Simulation summary

Q: What does PBE give for BiAlO3 [#155]?
A: The mean atomic volume is 12.5 Å³ per atom.

Task: estimate the PET-MAD-S 1.6 (machine-learned potential) result for HfZrNb2O8 [Amm2] (+2% biaxial strain in the (001) plane).
Answer: mean atomic volume 11.1 Å³ per atom

Task: estimate the MACE-MPA-0+D3(BJ) (machine-learned potential) result for La2ScAl3O9 [#65].
Answer: mean atomic volume 10.4 Å³ per atom

Q: What does EAM (force field) give for FePtNi [#156] (+1.6% isotropic strain within the (11-20) plane)?
A: The mean atomic volume is 12.3 Å³ per atom.

Task: estimate the PBE result for HoNiSi4 [#140].
Answer: mean atomic volume 16.6 Å³ per atom

Task: estimate the SevenNet-0 (machine-learned potential) result for Hf4N3 [#139].
Answer: mean atomic volume 13.3 Å³ per atom

Q: What does PBE give for Na5Cl3I2 [#12] (+1% isotropic strain within the (001) plane)?
A: The mean atomic volume is 28.1 Å³ per atom.

Task: estimate the r2SCAN+rVV10 result for WMo3STe7 [#6].
Answer: mean atomic volume 25.2 Å³ per atom

In the lab, YNbO4 (C2/c) shows a volume of 12.22 Å³/atom (diffraction).
Task: estimate the r2SCAN result for YNbO4 [#65].
Answer: mean atomic volume 13.3 Å³ per atom

Q: What does PBEsol give for Ba6In2NF [#225] (uniaxial strain ∥ [001]: -3.6%)?
A: The mean atomic volume is 32.9 Å³ per atom.

Q: What does r2SCAN give for W4N3 [I4/mmm] (at 2 GPa)?
A: The mean atomic volume is 11.1 Å³ per atom.

Task: estimate the PBEsol result for CuAl3 [#123].
Answer: mean atomic volume 14.7 Å³ per atom

In the lab, unstrained AgCuO2 (R-3m) shows a volume of 12.39 Å³/atom (diffraction).
Task: estimate the PBE+rVV10L result for AgCuO2 [#12] (-1% isotropic strain within the (001) plane).
Answer: mean atomic volume 12.2 Å³ per atom

Experimentally, SiC (F-43m) has a volume of 10.35 Å³/atom (diffraction).
Q: What does PBEsol give for 3C-SiC [#216]?
A: The mean atomic volume is 10.4 Å³ per atom.

In experiments on BaTiO3 (P4mm), the volume is 12.81 Å³/atom (298 K, diffraction).
Task: estimate the PBEsol result for tetragonal perovskite BaTiO3.
Answer: mean atomic volume 12.8 Å³ per atom

Task: estimate the PET-OMAD-S (machine-learned potential) result for Mg2PtCd [#194].
Answer: mean atomic volume 19.2 Å³ per atom

Q: What does LDA give for Ba2ZrHfO6 [#123] (at a pressure of 10 GPa)?
A: The mean atomic volume is 13.5 Å³ per atom.

Task: estimate the BLYP result for Pd5IrGeSi2 [#38].
Answer: mean atomic volume 16.1 Å³ per atom

Task: estimate the MACE-MPA-0 (machine-learned potential) result for GdAuSn [#216].
Answer: mean atomic volume 26.1 Å³ per atom

Q: What does SevenNet-0 (machine-learned potential) give for TaP [#189] (remark: doubtful: it relaxed to a cell whose proportions differ from the given one's by over 8%)?
A: The mean atomic volume is 17.2 Å³ per atom.

Q: What does r2SCAN give for Sc2Al [#194]?
A: The mean atomic volume is 21.3 Å³ per atom.

In experiments on unstrained LiYO2 (P21/c), the volume is 12.87 Å³/atom (diffraction).
Task: estimate the PBE result for monoclinic LiYO2 (-1.2% isotropic strain within the (001) plane).
Answer: mean atomic volume 13.0 Å³ per atom

Q: What does PBE+D3(BJ) give for W2Se3Te [#156] (6% unlike-species pairs, P3m1 ordering)?
A: The mean atomic volume is 20.9 Å³ per atom.

Q: What does PBE+D3(BJ) give for Ga4TeSeS2 [#156] (-3.6% isotropic strain within the (0001) plane)?
A: The mean atomic volume is 23.1 Å³ per atom.

Q: What does PET-OMat-S (machine-learned potential) give for Li2Mg4PtNi [#166]?
A: The mean atomic volume is 16.2 Å³ per atom.

As measured, Ge (Fd-3m) has a volume of 22.63 Å³/atom (diffraction).
Task: estimate the MACE-MPA-0 (machine-learned potential) result for diamond-cubic Ge.
Answer: mean atomic volume 23.4 Å³ per atom

Task: estimate the EAM (force field) result for Fe6PtNi [#123] (uniaxial strain ∥ [110]: +0.75%) (remark: doubtful: it relaxed to a cell whose proportions differ from the given one's by over 8%).
Answer: mean atomic volume 11.5 Å³ per atom

In the lab, ZrO2 (P21/c) shows a volume of 11.73 Å³/atom (298 K, diffraction).
Task: estimate the PBE result for ZrO2 [Pbcn].
Answer: mean atomic volume 12.7 Å³ per atom

Q: What does PET-OMat-S (machine-learned potential) give for Fe2CoNiB2 [#42] (+0.75% isotropic strain within the (001) plane)?
A: The mean atomic volume is 8.9 Å³ per atom.

As measured, unstrained Tl (P63/mmc) has a volume of 28.57 Å³/atom (297 K, diffraction).
Q: What does PBE give for hcp Tl (+0.5% isotropic strain within the (0001) plane) (remark: doubtful: the k-mesh, or the interpolation on it, may be too coarse)?
A: The mean atomic volume is 31.7 Å³ per atom.

Task: estimate the PET-OMat-S+D3(BJ) (machine-learned potential) result for ZrSn3S8 [#166].
Answer: mean atomic volume 23.0 Å³ per atom

As measured, NiP (Pbca) has a volume of 12.72 Å³/atom (diffraction).
Task: estimate the AM05 result for NiP [#194].
Answer: mean atomic volume 12.1 Å³ per atom